First-principles data

Q: What does CHGNet 0.3.0 (machine-learned potential) give for ordered Hf0.25Zr0.75S2 [P1]?
A: The V/N is 20.6 A^3/atom.

Q: What does r2SCAN meta-GGA give for face-centered cubic Pt?
A: The V/N is 15.3 A^3/atom.
In the lab, Pt (Fm-3m) shows a volume of 15.08 Å³/atom (diffraction).

Q: What does DFT (PBE) give for A15 IrTi3 (-2% biaxial strain in the (111) plane)?
A: The V/N is 15.6 A^3/atom.
In experiments on unstrained IrTi3 (Pm-3n), the volume is 15.71 Å³/atom (diffraction).

Task: estimate the PET-OMat-S (machine-learned potential) result for WO2Cl [P4/mmm].
Answer: V/N 18.8 A^3/atom

Task: estimate the Vashishta (force field) result for 4H-SiC (+2.4% uniaxial strain along [1-100]).
Answer: V/N 10.4 A^3/atom
In experiments on unstrained SiC (24-layer polytype, R3m), the volume is 10.37 Å³/atom (diffraction).

Q: What does SevenNet-l3i5 (machine-learned potential) give for CdZn2In2O6 [R3m] (+0.8% biaxial strain in the (11-20) plane)?
A: The V/N is 14.1 A^3/atom.

Q: What does DFT (PBEsol) give for ordered Hf0.5Zr0.5O2 [P21/m] (+1% uniaxial strain along [100])?
A: The V/N is 11.0 A^3/atom.

Task: estimate the r2SCAN meta-GGA result for Cd3Se2Te [Cmc21] (-1.2% uniaxial strain along [100]).
Answer: V/N 30.8 A^3/atom

Q: What does GFN1-xTB (tight binding) give for CSi4 [R3m]?
A: The V/N is 17.5 A^3/atom.

Q: What does r2SCAN meta-GGA give for FeCo [Pm-3m]?
A: The V/N is 11.4 A^3/atom.
In experiments on it, the volume is 11.66 Å³/atom (diffraction).

Q: What does rev-vdW-DF2 give for VMoSe4 [P-6m2]?
A: The V/N is 20.3 A^3/atom.

Q: What does DFT (PBEsol) give for 4H-ZnS [P63mc]?
A: The V/N is 19.2 A^3/atom.
In the lab, it shows a volume of 19.81 Å³/atom (4-layer polytype, diffraction).

Q: What does DFT (PBEsol) give for NiPtCoFe [Pmmm]?
A: The V/N is 12.0 A^3/atom.

Q: What does rev-vdW-DF2 give for ordered GeS1.5Se0.5 [P3m1]?
A: The V/N is 20.5 A^3/atom.

Q: What does DFT (PBEsol) give for TaGe [P63/mmc]?
A: The V/N is 21.5 A^3/atom.

Task: estimate the PET-OMat-S+D3(BJ) (machine-learned potential) result for Al2GaP3 [Cm].
Answer: V/N 20.2 A^3/atom

Q: What does DFT (PBEsol) give for VMoN2 [P63/mmc] (+1.6% biaxial strain in the (0001) plane)?
A: The V/N is 9.3 A^3/atom.

Q: What does PET-OMat-S (machine-learned potential) give for Mn2GdGe2 [I4/mmm]?
A: The V/N is 16.9 A^3/atom.

Task: estimate the DFT (PBEsol) result for TaTe4 [P4/mcc] (-2.4% biaxial strain in the (001) plane).
Answer: V/N 27.3 A^3/atom
Experiment gives unstrained TaTe4 (P4cc) a volume of 28.89 Å³/atom (diffraction).

Task: estimate the SevenNet-l3i5 (machine-learned potential) result for Hf2AlCsS5O [Amm2].
Answer: V/N 23.8 A^3/atom

Task: estimate the DFT-LDA result for FeLiF3 [Cmc21].
Answer: V/N 9.8 A^3/atom

Q: What does DFT-LDA give for M'-YTaO4 [P2/c] (-1.5% biaxial strain in the (001) plane)?
A: The V/N is 11.5 A^3/atom.
When unstrained YTaO4 (P2/c) is measured, the volume is 12.22 Å³/atom (diffraction).

Q: What does DFT (PBE) give for Ba2SrHf3O9 [Cmmm]?
A: The V/N is 14.7 A^3/atom.

Task: estimate the PET-OMat-S (machine-learned potential) result for MoCrC2Se2 [P2/m].
Answer: V/N 14.8 A^3/atom

Q: What does PET-OMat-S (machine-learned potential) give for Ti2SiGe [P21/m]?
A: The V/N is 15.6 A^3/atom.

Task: estimate the DFT-LDA result for SnHfO4 [Cmmm].
Answer: V/N 12.0 A^3/atom

Q: What does PET-MAD-S 1.6 (machine-learned potential) give for Ca2KCsSb2 [Pmmm]?
A: The V/N is 45.7 A^3/atom.

Q: What does DFT (PBE) give for ordered Hf0.5Zr0.5N [P-6m2]?
A: The V/N is 12.2 A^3/atom.

Q: What does SevenNet-0 (machine-learned potential) give for CoAl2 [Cmmm] (at 10 GPa)?
A: The V/N is 12.0 A^3/atom.

Q: What does DFT (PBE) give for FeCoNi [I4mm] (-2% biaxial strain in the (100) plane)?
A: The V/N is 11.0 A^3/atom.

Task: estimate the r2SCAN+D3(BJ) result for NaLi2As [Fm-3m].
Answer: V/N 15.9 A^3/atom

Q: What does SevenNet-0 (machine-learned potential) give for CsLiPb2Cl6 [P4/mmm] (at 3 GPa)?
A: The V/N is 32.4 A^3/atom.